{"compound": "TiSi3O8", "space_group": "C2/m", "system": "+2.25% biaxial strain in the (010) plane", "method": "DFT-LDA", "hole effective mass (harmonic mean over directions) [mₑ]": 1.764}
{"compound": "wurtzite CuCl", "system": "-0.5% biaxial strain in the (0001) plane", "method": "DFT (PBE)", "average volume per atom [Å^3/atom]": 20, "measured": "unstrained CuCl (P63mc): volume 21.25 Å³/atom (diffraction)"}
{"compound": "In₂SbBi", "space_group": "P4mm, no. 99", "system": "+1.5% uniaxial strain along [100]", "method": "DFT-LDA", "density of electronic states g(E) within roughly 0.2 eV on either side of the Fermi level [states/eV per atom]": 0.292, "⟨vF⟩ [10⁵ m/s]": 6.420}
{"compound": "FeMnCuNi", "space_group": "Pmmm, no. 47", "system": "on the lattice of FeMnPdNi", "method": "PW91", "magnetic moment per atom [μ_B/atom]": 1.8}
{"compound": "PbSi₇C₈", "space_group": "Pm, no. 6", "method": "DFT-LDA", "hole effective mass (harmonic mean over directions) [mₑ]": 0.617}
{"compound": "CrFeZn₂", "space_group": "P4/mmm, no. 123", "method": "PW91", "remark": "not the ground state", "magnetic moment per atom [μ_B/atom]": 1.3}
{"compound": "Co2Pt2GeSi3", "space_group": "Pm", "method": "DFT (PBE)", "density of electronic states g(E) within roughly 0.2 eV on either side of the Fermi level [states/eV per atom]": 0.187}
{"compound": "InGaAlSb₃", "space_group": "P3m1, no. 156", "method": "DFT (PBE)", "Voigt–Reuss–Hill shear modulus [GPa]": 24.21, "isotropic Young's modulus in the Voigt–Reuss–Hill (VRH) scheme [GPa]": 61.08, "stiffness matrix element C11 [GPa]": 78.32, "stiffness matrix element C12 [GPa]": 27.30, "stiffness matrix element C13 [GPa]": 22.04, "stiffness matrix element C33 [GPa]": 85.06}